First-principles data

rVV10 run on VS2 (space group R3m), -2.4% uniaxial strain along [1-100] finished: total magnetic moment per atom = 0.29 μ_B/atom
DFT-LDA run on AcCuF6 (space group C2/m) (remark: doubtful: it includes the strain energy of another functional's geometry) finished: enthalpy of formation = -3.00 eV per atom
HSE03 run on Ta3Mo (space group Immm), at the lattice parameters of Zr3Mo finished: theoretical band gap Eg = 0.00 eV
HSEsol run on rock-salt ScS, +3.6% [110] uniaxial strain, lateral dimensions fixed (remark: without LO-TO splitting) finished: ω_max(Γ) = 345 cm^-1
r2SCAN+D3(BJ)+SOC run on TaAl5 (space group Cm) finished: D(E) averaged from about 0.2 eV below to about 0.2 eV above EF = 0.337 states/eV per atom
LC-ωPBE run on SiP (space group C2/m), uniaxial [010] strain of +1.5% finished: theoretical Eg^dir = 5.801 eV; vs measured: unstrained SiP (Cmc21): band gap 1.71 eV
SevenNet-0+D3(BJ) (machine-learned potential) run on Rb2AsOF5 (space group I4mm) finished: V/N = 17.6 Å3/atom
SevenNet-0 (machine-learned potential) run on MgCd4O5 (space group I4/m), +2% (100) biaxial strain, out-of-plane dimension fixed finished: E_strained − E_unstrained = 9.083 meV atom⁻¹, ⟨σ∥⟩ (tension positive) = 5.342 GPa
r2SCAN meta-GGA run on normal spinel Mg2TiO4 (space group Fd-3m) finished: mass density = 3.633 g/cm³, mean nearest-neighbour distance = 1.910 Å, unit-cell edge length a = 8.372 Å, average distance d_avg from Ti to the 4 nearest atoms = 1.844 Å; vs measured: density 3520 kg/m³ (cubic), a = 8.44 Å (spinel, inverse spinel)
r2SCAN meta-GGA run on CsAuZnSe2 (space group Cmme) finished: V/N = 29.3 Å3/atom
MACE-MPA-0 (machine-learned potential) run on Zn2Ni3As (space group R-3m) finished: V/N = 13.1 Å3/atom
r2SCAN meta-GGA run on Ag2InSnSb2 (space group R3m), -1.5% uniaxial strain along [0001] finished: unit-cell edge length a = 4.996 Å, lattice parameter c = 21.33 Å, mass density = 7.484 g/cm³, mean nearest-neighbour distance = 2.833 Å, shortest Ag nearest-neighbour distance = 2.819 Å, largest Ag–ligand distance in the first coordination shell = 3.003 Å
DFT (PBEsol) run on AgZnSH (space group R-3m) finished: hole effective mass (harmonic mean over directions) = 0.502 m₀, G_VRH = 8.43 GPa, Hill-averaged Young's modulus = 24.26 GPa, single-crystal elastic constant C11 = 84.39 GPa, single-crystal elastic constant C12 = 71.55 GPa
PBE0-1/3 run on Li4AgI5 (space group R3m) finished: theoretical Eg^dir = 5.010 eV
rVV10 run on GeBiTe3 (space group R-3) finished: bulk modulus B0 = 27 GPa
PBEsol+DMFT run on Heusler MnCo2Ge finished: maximum long-time d-shell magnetic moment in the paramagnetic phase = 3.405 μ_B, largest instantaneous d-shell moment m_inst = 3.584 μ_B
evGW0@PBEsol run on Ga5Al3N8 (space group P3m1) finished: theoretical Eg^dir = 3.975 eV
DFT (PBEsol) run on RbLaO2 (space group R-3m) finished: single-crystal elastic constant C33 = 102.8 GPa, single-crystal elastic constant C44 = 23.95 GPa, VRH Poisson's ratio = 0.281, polycrystalline longitudinal sound velocity = 4.683 km/s, isotropic aggregate VS = 2.583 km/s, θD from elastic constants = 319.6 K
SevenNet-0 (machine-learned potential) run on Ti3Si (space group Pm-3n) finished: enthalpy of formation = -0.55 eV per atom
r2SCAN meta-GGA run on SnGe5S2Te4 (space group Cm), uniaxial [100] strain of -2% (remark: doubtful: the cells may differ in a second way, such as a distortion that only some of them made, so their differences needn't come from the stated change) finished: V/N = 27.8 Å3/atom
r2SCAN meta-GGA run on K2RbBiF6 (space group R3) finished: mean clamped-ion dielectric constant = 2.111, n_avg (long-wavelength limit, mean over directions) = 1.453, Δn (ne − no) = -0.018
r2SCAN meta-GGA run on RuNi5Sn2 (space group I4/mmm) finished: V/N = 13.2 Å3/atom
PET-OMAD-S (machine-learned potential) run on Ca4GeS5 (space group I4) (remark: without LO-TO splitting) finished: ω_max(Γ) = 251 cm^-1
DFT (PBEsol) run on AgMg2BO4 (space group I-42m) (remark: without LO-TO splitting) finished: ω_max(Γ) = 860 cm^-1
WC run on Rb2PbSe2O8 (space group R-3m) finished: average electron effective mass = 0.59 m₀
DFT (PBEsol) run on Sc6BiAs2Se3 (space group C2/m) finished: V/N = 20.8 Å3/atom
DFT (PBEsol) run on Sc3NiCu2 (space group Cmmm) finished: D(E) averaged from about 0.2 eV below to about 0.2 eV above EF = 0.691 states/eV per atom, G_VRH = 46.54 GPa, Hill-averaged Young's modulus = 121.7 GPa, VRH Poisson's ratio = 0.307, polycrystalline longitudinal sound velocity = 5.502 km/s, isotropic aggregate VS = 2.904 km/s
PET-OMat-S (machine-learned potential) run on PbZn4SeTe4 (space group R3m) (remark: without LO-TO splitting) finished: ω_max(Γ) = 192 cm^-1
DFT (PBEsol) run on Zr2CdN (space group Cmcm) (remark: without LO-TO splitting) finished: ω_max(Γ) = 540 cm^-1
PET-OMat-S (machine-learned potential) run on Cu2CdGeS2Te2 (space group Fmm2) finished: θD from elastic constants = 229.8 K
r2SCAN+D3(BJ) run on Li3SbS4 (space group I-42m) finished: enthalpy of formation = -1.06 eV per atom
r2SCAN+rVV10 run on SnWS2Te2 (space group P3m1) finished: mass density = 6.813 g/cm³, mean nearest-neighbour distance = 2.671 Å, unit-cell edge length a = 3.402 Å, lattice parameter c = 15.12 Å, average distance from the Sn site to its 3 nearest neighbors = 2.524 Å